At the r²SCAN+rVV10 level, NaAgTe6 in No. 166 shows a calculated band gap of 0.0 eV. At the HSE06 hybrid DFT level, alpha-PbO2-type GeO2 in Pbcn shows a calculated band gap of 4.0 eV. Experimentally, GeO2 (rutile, P42/mnm) has a band gap of 4.68 eV. According to HSE06 hybrid DFT, defect chalcopyrite HgGa2S4 in I-4 has a calculated band gap of 2.7 eV. In the lab, it shows a band gap of 2.84 eV (defect chalcopyrite, 298 K). At the HSE06 hybrid DFT level, LiCu2TaTe4 in P-42m shows a calculated band gap of 1.7 eV. At the HSE06+D3 level, HfSeS2 in No. 2 shows a calculated band gap of 1.3 eV. According to r2SCAN meta-GGA, Li2SrMg2Pt in No. 164 has a calculated band gap of 0.0 eV. At the r2SCAN meta-GGA level, Th2OsGe2 in C2/m shows a calculated band gap of 0.0 eV. At the DD-r²SCANH with spin-orbit coupling level, TlBaI3 in No. 63 shows a calculated band gap of 4.6 eV. According to G0W0 with spin-orbit coupling, Sr3WO6 in No. 14 has a calculated band gap of 5.1 eV. According to HSE06 hybrid DFT, Cs3Sn2Cl7 in No. 139 has a calculated band gap of 1.7 eV. According to r2SCAN meta-GGA, PmTl6In in P4/mmm (remark: 4f levels left out) has a calculated band gap of 0.0 eV. According to DFT (PBEsol), ZnSi5P4 in No. 87 has a calculated band gap of 0.0 eV. At the r2SCAN meta-GGA level, K2Ga2As2O7 in No. 44 shows a calculated band gap of 3.9 eV. At the HSE06 hybrid DFT level, K2AuH3 in No. 15 shows a calculated band gap of 1.8 eV. At the HSE06 hybrid DFT level, ordered Ga0.5Al0.5Sb in No. 156 shows a calculated band gap of 0.9 eV. According to HSE06 hybrid DFT, Na3NbO4 in No. 5 has a calculated band gap of 5.8 eV. At the r²SCAN+rVV10 level, K4HBr3 in No. 221 shows a calculated band gap of 3.9 eV. At the r²SCAN+rVV10 level, SbF3 in No. 5 shows a calculated band gap of 4.7 eV. In the lab, SbF3 (Ama2) shows an optical gap of 4.3 eV (UV-vis-NIR absorption edge). At the HSE06 hybrid DFT level, Pb3GeO5 in No. 4 shows a calculated band gap of 3.3 eV. According to HSE06 hybrid DFT, Cs4Sn2Bi3As in No. 8 has a calculated band gap of 0.9 eV. At the HSE06 hybrid DFT level, K3BAs2 in No. 15 shows a calculated band gap of 2.1 eV. According to HSE06 hybrid DFT, MnPtO3 in No. 161 has a calculated band gap of 1.4 eV. At the r²SCAN+rVV10 level, KAcPo2 in P4/mmm shows a calculated band gap of 0.0 eV. According to HSE06 hybrid DFT, SbOBr in No. 12 has a calculated band gap of 2.8 eV.